First-principles data

Task: estimate the HSE06 result for ordered CdS$_{0.75}$Se$_{0.25}$ in Pmm2.
Answer: calculated E$_g$^dir 1.840 eV

Q: What does PET-OMat-S (machine-learned potential) give for YScAl6 in P-6m2?
A: The min. optical phonon freq. at Γ (imag. as negative) is 139.8 cm^-1.

Task: estimate the r2SCAN result for RuNb$_5$ in P4/mmm (uniaxial strain ∥ [100]: +1.6%, transverse dimensions constant).
Answer: mean nearest-neighbor separation 2.819 Å, minimum distance from Nb to its nearest neighbors 2.791 Å and longest Nb bond length in the first coordination shell 3.349 Å

Q: What does HSE06 give for RbZnP in P63/mmc (on the lattice of KZnP)?
A: The calculated E$_g$^dir is 1.919 eV.

Task: estimate the rVV10 result for TiZr$_3$Se$_2$Te$_6$ in P2/m (remark: without LO-TO splitting).
Answer: maximum zone-center phonon frequency (no LO-TO splitting) 227 cm^-1

Q: What does PBEsol+D3(BJ) give for Ag$_2$NaCsSe$_2$ in P$\bar{3}$m1?
A: The formation enthalpy is -0.63 eV per atom.

Task: estimate the LAK result for alpha-PbO2-type germanium(IV) oxide ((001) plane strained biaxially by -1.5%).
Answer: mean atomic volume 9.1 A^3/atom
Measurements on unstrained GeO2 (P42/mnm) find a volume of 9.23 Å³/atom (diffraction).

Q: What does HSE06 give for Al$_2$InBaGe in Imm2?
A: The mean atomic volume is 24.9 A^3/atom.

Q: What does r2SCAN give for W$_5$Ta in Cmmm?
A: The longest W bond length in the first coordination shell is 2.771 Å.

Task: estimate the r2SCAN+D3(BJ) result for HfTaSe$_4$ in P2/m.
Answer: mean atomic volume 23.4 A^3/atom

Task: estimate the MS1 result for ordered AlP$_{0.5}$Sb$_{0.5}$ in R3m.
Answer: calculated bandgap energy 0.99 eV

Q: What does LDA give for Al$_3$In$_4$Sb$_4$As$_3$ in R3m (remark: doubtful: it includes the strain energy of another functional's geometry)?
A: The formation enthalpy is -0.15 eV per atom.